Calculated properties

Rb2KLuF6 (P21/c) was studied in DFT (r2SCAN), where its volume equals 19 Å³/atom.
Within DFT (r2SCAN), La10Dy2Al3Sn (Pmm2) is found to have a volume of 31 Å³/atom.
Within r2SCAN+D4, baddeleyite-type NbON (P21/c) is found to have a volume of 11 Å³/atom. As measured, it has a volume of 10.65 Å³/atom (diffraction).
Within DFT (r2SCAN), CeRu3Si2 (P6/mmm) is found to have a volume of 16 Å³/atom.
Rb2PtSe2 (Immm) was studied in r2SCAN+rVV10, where its volume equals 34 Å³/atom.
Within DFT (r2SCAN), IrAl2Si (P-3m1) is found to have a volume of 15 Å³/atom.
Within hybrid DFT (HSE06), CsPbF3 (R3c) is found to have a volume of 23 Å³/atom. Measurements on it find a volume of 21.84 Å³/atom (diffraction).
Ti5SiSb2 (I4/mcm) was studied in DFT (r2SCAN), where its volume equals 17 Å³/atom.
Within r2SCAN+rVV10, RbCu3Cl4 (R32) is found to have a volume of 22 Å³/atom.
Ba2AuCdPb6 (Cm) was studied in DFT (r2SCAN), where its volume equals 33 Å³/atom.
YAcF6 (Pm-3) was studied in DFT (r2SCAN), where its volume equals 12 Å³/atom.
Within r2SCAN+rVV10, Li2Si6O13 (Cc) is found to have a volume of 14 Å³/atom.
ThAgSbO (P4/nmm) was studied in DFT (r2SCAN), where its volume equals 21 Å³/atom.
Within DFT (r2SCAN), AgTiO(BO3) (P-6) is found to have a volume of 12 Å³/atom.
Within r2SCAN+rVV10, Ca2BCF3 (Cmce) is found to have a volume of 12 Å³/atom.
Within r2SCAN+rVV10, RbInAl2Te5 (Cm) is found to have a volume of 36 Å³/atom.
NbAlB4 (P6/mmm) was studied in DFT (r2SCAN), where its volume equals 9 Å³/atom.
Within r2SCAN+rVV10, InBi (P4/nmm) is found to have a volume of 31 Å³/atom. Experiment gives it a volume of 29.88 Å³/atom (diffraction).
Within DFT (r2SCAN), Li2MgGeO4 (C2/m) is found to have a volume of 9 Å³/atom.
PdCuBe (P4/mmm) was studied in DFT (r2SCAN), where its volume equals 11 Å³/atom.
Sc2MoTc3 (P63/mmc) was studied in DFT (r2SCAN), where its volume equals 17 Å³/atom.
K2PbSnO3 (P2_1) was studied in DFT (r2SCAN), where its volume equals 22 Å³/atom.
InCl3 (C2/m) was studied in rev-vdW-DF2, where its volume equals 27 Å³/atom.
Mo3RuP2 (Pmc21) was studied in DFT (r2SCAN), where its volume equals 14 Å³/atom.